Ge1 Si15 (No. 156), +1.2% shear strain between [0001] and [11-20] by GGA-PBEsol (remark: doubtful: the gap is so narrow that the bands may be inverted) → mean electron effective mass 0.28 electron masses
alpha-germanium monosulfide by r2SCAN+rVV10 → shear modulus (Hill average) 23.01 GPa, Young's modulus (Hill average) 54.96 GPa, Poisson's ratio (Hill average) 0.194
Ca1 O2 Sr1 (No. 187), +1% uniaxial strain along [1-100] by WC → hole mass (harmonic mean over directions) 0.799 m_e
ε-FeSi-type nickel monosilicide by GGA-PBEsol (remark: doubtful: it includes the strain energy of another functional's geometry) → energy relative to the Pnma structure 86.87 meV/atom
Au7 Cr1 (No. 225) by GGA-PBEsol → volume 16.8 Å³ per atom
Cd2 Te3 Zn1 (No. 8), -1% uniaxial strain along [001] by BLYP+D3 → hole mass (harmonic mean over directions) 0.156 m_e, energy relative to the unstrained cell 0.369 meV/atom, uniaxial stress, positive in tension -0.350 GPa
Ge1 O8 Si3 (No. 1) by PBE0@PBE → calculated smallest direct gap 7.803 eV
Bi2 Mn2 O3 Se2 (No. 139), +1% uniaxial strain along [100] by DFT-LDA (remark: not the ground state) → density of states within about 0.2 eV of the Fermi level 0.428 states/eV per atom, spin polarisation near the Fermi level -7.37 %, largest spin moment on one atom 3.638 μB
magnesium tin nitride (MgSnN$_{2}$) (No. 122) by GW (G0W0@PBE) → calculated smallest direct gap 1.884 eV [experimental value: MgSnN2 (alloy, Fm-3m): band gap 2.3 eV]
Ni1 Si4 Ti3 (No. 6) by r²SCAN → density of states within about 0.2 eV of the Fermi level 0.511 states/eV per atom
Pt2CuAl5 (Pm), +3% biaxial strain in the (010) plane, other dimensions held by r²SCAN (remark: doubtful) → energy relative to the unstrained cell 25.14 meV/atom
germanium-II by GGA-PBE (remark: doubtful: it includes the strain energy of another functional's geometry) → energy relative to the diamond structure 216.4 meV/atom
Al1 Ga2 N4 Sc1 (No. 6) by GGA-PBE (remark: doubtful) → hole mass (harmonic mean over directions) 0.603 m_e
hexagonal cadmium telluride (No. 186), +1% uniaxial strain along [1-100] by GGA-PBEsol → hole mass (harmonic mean over directions) 0.165 m_e, energy relative to the unstrained cell 0.384 meV/atom, uniaxial stress, positive in tension 0.405 GPa [experimental value: unstrained CdTe (F-43m): hole mass 0.72 mₑ (of the heavy hole)]
Nb4TaVC2N4 (Cm), -1% uniaxial strain along [100] by r²SCAN → lattice constant a 5.850 Å, lattice constant b 5.675 Å, lattice constant c 7.834 Å, density 8.886 g/cm³, mean distance to the nearest neighbour 2.203 Å, shortest distance from Ta to its first shell of neighbours 2.196 Å
Ge1 Si7 (No. 160), -2.25% biaxial strain in the (0001) plane by GFN1-xTB (tight binding) → volume 21.6 Å³ per atom
As1 P1 Si1 Zn1 (No. 156) by PBE+D3 → volume 20.6 Å³ per atom
GeVCSn (P3m1) by GGA-PBEsol → density of states within about 0.2 eV of the Fermi level 0.632 states/eV per atom, mean Fermi velocity 2.834 10⁵ m/s, largest spin moment on one atom 1.100 μB
AgCrSe2 (R3m), spins alternating (10-11) planes by mBJ → net magnetic moment 0.00 μB per atom [experimental value: AgCrSe2 (hexagonal delafossite-type, polar R3m): saturation moment per atom 0.7 μB (single crystal, in a saturating field, pulsed-field magnetization)]
SnZrF6, sheet, +1% biaxial strain in its plane by HSE06@PBE → calculated smallest direct gap 6.563 eV
Ti4ZnSiC2 (P-6m2) by vdW-DF2 → density of states within about 0.2 eV of the Fermi level 0.539 states/eV per atom
Al1 Co1 Ga1 Ru1 (No. 99) by TPSS (remark: doubtful: it includes the strain energy of another functional's geometry) → formation energy -0.49 eV per atom
NaCl-type yttrium monosulfide, at 0.5 GPa by GGA-PBEsol → density of states within about 0.2 eV of the Fermi level 0.434 states/eV per atom, mean Fermi velocity 9.068 10⁵ m/s, Drude plasma energy (mean over directions) 6.991 eV, resistivity times mean free path, ρλ (mean over directions) 9.702 10⁻¹⁶ Ω m²
Nb1 Si4 Ti2 V1 (No. 47) by r²SCAN → calculated band gap 0.00 eV
Cd1 Cl4 Mg1, 2D slab, +0.8% biaxial strain in its plane by HSE → electron affinity 3.35 eV
Er5Ni2In (I4/mcm) by GGA-PBE → formation energy -0.38 eV per atom
Mo1 S3 Se1 V1 (No. 156) by optB88-vdW → net magnetic moment 0.14 μB per atom
SnPtS4 (Imma) by GGA-PBEsol → mean electron effective mass 0.44 electron masses
AlB5Sb6 (P-62m) by PBE+D3(BJ) → density 4.911 g/cm³, mean distance to the nearest neighbour 2.187 Å, lattice constant a 6.644 Å, lattice constant c 7.178 Å, mean distance from the Sb site to its first shell of neighbours 2.169 Å
Cl1 Cu4 I3 (No. 8), +1.8% shear strain between [001] and [010] by GGA-PBE → calculated band gap 0.66 eV
As1 B4 N2 P1 (No. 1), +1% uniaxial strain along [001] by GGA-PBEsol → volume 10.1 Å³ per atom
2H-WS2 (P63/mmc) by rVV10 (remark: doubtful) → hole mass (harmonic mean over directions) 0.686 m_e [experimental value: WS2 (single-layer 2H, P63/mmc): hole mass 0.45 m_e (monolayer, doped, 85 K, ARPES)]